Calculated properties

formula & symmetry & case & functional & remark & result & lab value \\
\hline
Pt3TiS3Te4Se & Cm, No. 8 & (100) in-plane biaxial strain of +2.4% & r²SCAN+D3(BJ) & - & volume 23.2 Å3/atom & - \\
In2AgNi2Co3 & R3m, No. 160 & - & PBEsol & - & formation energy per atom 0.23 eV atom⁻¹ & - \\
Sr2SbTaO6 & Fm-3m, No. 225 & under 6 GPa & r²SCAN & - & volume 14.3 Å3/atom & - \\
MnP-type NiSi & Pnma, No. 62 & [001], [010] shear strain component = +2.25% & HSE06 & - & computed bandgap 0.00 eV & unstrained NiSi (Pnma): band gap = 0 eV (a metal, no gap) \\
Hf3Si3N8 & C2, No. 5 & - & PBEsol & - & volume 11.5 Å3/atom & - \\
S & P21/c, No. 14 & uniaxial [001] strain of -2.4% & rev-vdW-DF2 & - & orientationally averaged effective hole mass (harmonic average) 1.111 m0; E_strained − E_unstrained 0.667 meV atom⁻¹; σ (uniaxial, tension positive) -0.299 GPa & - \\
SnAg4La5 & P4/mmm, No. 123 & [110], [001] shear strain component = +2.25% & LDA & - & electronic density of states near the Fermi level (within about 0.2 eV) 1.084 states/eV per atom & - \\
RhMo3 & Pm-3n, No. 223 & - & HSE06 & doubtful: it includes the strain energy of another functional's geometry & formation energy per atom 0.04 eV atom⁻¹ & - \\